Within TPSS, substitutional iridium on the titanium site (Ir<sub>Ti</sub>) (next to 9 Pd and 5 Ti) in Ti<sub>3</sub>Pd<sub>5</sub> in P4/mmm (1 in 12) is found to have a density of states within about 0.4 eV of the Fermi level of 0.690 states/eV per atom. Ta<sub>2</sub>WMn in Fm-3m was studied in PET-OMat-S (machine-learned potential), where its energy of formation equals -0.13 eV per atom. Within r²SCAN+rVV10, Y3Mn2Ge7 in Cmmm (remark: doubtful: it includes the strain energy of another functional's geometry) is found to have an energy of formation of -0.48 eV per atom. Within r²SCAN, MgCdZn6O8 in P3m1 is found to have a lattice constant a of 6.574 Å and a lattice constant c of 5.260 Å. A (10-11) slab of A-type yttria in P-3m1 (5.5 Å film) was studied in HSE, where its calculated smallest direct gap equals 2.502 eV. When bulk Y2O3 (cubic bixbyite, Ia-3) is measured, the optical gap is 5.71 eV (powder, diffuse reflectance). A (100) slab of TiV<sub>5</sub> in Cmmm (6.4 Å film) was studied in r²SCAN, where its mean distance to the nearest neighbour equals 2.535 Å, its distance between the film's outermost nuclei equals 4.278 Å and its shortest distance between two atoms equals 2.496 Å. Within GGA-PBEsol, a (010) slab of VHf<sub>3</sub>NbC<sub>5</sub> in Imm2 (4.5 Å film) is found to have a work function of 3.29 eV. The (100) surface of Au4Ag5In in C2/m (7.2 Å film) was studied in r²SCAN, where its surface energy equals 1.06 J/m².